{"formula": "γ-CuBr", "sg": "F-43m", "xc": "PET-MAD-S 1.6 (machine-learned potential)", "bulk modulus B_0 [GPa]": 53, "expt.": "bulk modulus = 38.7 GPa"}
{"formula": "ordered Al0.5Ga0.5In3N3P", "sg": "No. 8", "xc": "SevenNet-0 (machine-learned potential)", "bulk modulus B_0 [GPa]": 92}
{"formula": "Zr2NiPd", "sg": "No. 26", "xc": "GGA-PBEsol", "computed bandgap energy [eV]": 0.0}
{"formula": "ZrTaNb6", "sg": "Amm2", "case": "+2.4% shear strain between [001] and [010]", "xc": "HISS", "computed bandgap energy [eV]": 0.0}
{"formula": "Sc2Pd2Pb", "sg": "P4/mbm", "case": "+1.5% biaxial strain in the (110) plane", "xc": "HSE06", "remark": "doubtful", "strain energy per atom [meV/atom]": 4.065}
{"formula": "AuVF6", "sg": "No. 148", "case": "+1% uniaxial strain along [0001]", "xc": "HSE06", "lattice constant a [Å]": 5.452, "unit cell dimension c [Å]": 15.11, "ρ_calc [g/cm3]": 4.634, "mean nearest-neighbor separation [Å]": 1.870, "minimum first-shell distance around Au [Å]": 2.483, "longest Au bond length in the first coordination shell [Å]": 2.483}
{"formula": "KBaP", "sg": "No. 216", "case": "-1.2% biaxial strain in the (110) plane", "xc": "AM05", "computed smallest valence-to-conduction band gap at the same k-point [eV]": 1.374}
{"formula": "Sr2LaTaO6", "sg": "No. 148", "xc": "GGA-PBEsol", "remark": "doubtful", "m_h* (harmonic average over directions) [m_0]": 3.011}
{"formula": "UPd2Si2", "sg": "No. 139", "xc": "MACE-MPA-0 (machine-learned potential)", "volume per atom [Å³/atom]": 17, "expt.": "volume = 17.67 Å³/atom (diffraction)"}
{"formula": "Hf2V3Rh", "sg": "No. 166", "case": "+0.5% biaxial strain in the (0001) plane", "xc": "r²SCAN", "computed bandgap energy [eV]": 0.0}
{"formula": "TiWNi2Si2", "sg": "No. 11", "case": "at 10 GPa", "xc": "r²SCAN", "volume per atom [Å³/atom]": 12}
{"formula": "CaIrSn2", "sg": "No. 63", "xc": "GGA-PBEsol", "density of states within about 0.2 eV of the Fermi energy [states/eV per atom]": 0.369}